tetragonal RuV (P4/nmm) by GGA-PBEsol → volume per atom 13.2 Å³/atom [experiment: RuV (Pm-3m): volume 13.37 Å³/atom (diffraction)]
orthorhombic V2NbZrN4 (Pmm2) by GGA-PBEsol → E_f -1.36 eV atom⁻¹
Si7C (P-4m2), +1% biaxial strain in the (001) plane by MEAM (force field) → strain energy per atom 1.932 meV atom⁻¹, ⟨σ∥⟩ (tension positive) 1.757 GPa
La2Pt4ZnAg3 (C222) by GGA-PBEsol → incompressibility 119 GPa
orthorhombic CaBa3 (Cmmm) by r²SCAN (remark: doubtful) → Fermi velocity averaged over the Fermi surface 2.470 10⁵ m/s
orthorhombic BTeF (Amm2) by PET-MAD-S 1.6+D3(BJ) (machine-learned potential) → lowest q = 0 optical phonon frequency ν_opt (minus sign if imaginary) 53.53 cm-1
tetragonal TaScCa2O6 (P4/mmm) by GGA-PBEsol → electron effective mass 0.57 mₑ
h-GaTe, under +3.6% shear between [11-20] and [1-100] by HSE06+D3(BJ) → calculated bandgap energy 0.45 eV [experiment: GaTe (P63/mmc): smallest direct gap 1.45 eV (film, optical transmission)]
hexagonal Nb2TiN3 (P63/mmc) by HSE06 → calculated bandgap energy 0.00 eV
BaGeP (P-6m2) by GGA-PBEsol → volume per atom 26.0 Å³/atom
tetragonal RuTiBaAs2 (I-4m2) by PBEsol+DMFT → largest lasting magnetic moment of any d shell in the paramagnetic regime 0.199 Bohr magnetons, maximum equal-time d-shell moment 1.588 Bohr magnetons, mass enhancement m*/m 1.205
orthorhombic AgYS2 (P212121) by r2SCAN+D3(BJ)-ATM+SOC → E_f -1.64 eV atom⁻¹
cubic Sr2Ge (Fm-3m) by SevenNet-0 (machine-learned potential) → volume per atom 37.5 Å³/atom [experiment: Sr2Ge (Pnma): volume 33.67 Å³/atom (diffraction)]
tetragonal Pd3Co (P4/mmm), ε_biax = +2% in the (001) plane by CHGNet 0.3.0 (machine-learned potential) → strain energy per atom 2.631 meV atom⁻¹, ⟨σ∥⟩ (tension positive) 1.425 GPa
CdZn2Se2S (Cc) by Stillinger-Weber (force field) → volume per atom 23.4 Å³/atom
La5YAu4Ga2 (I4mm) by r²SCAN → E_f -0.78 eV atom⁻¹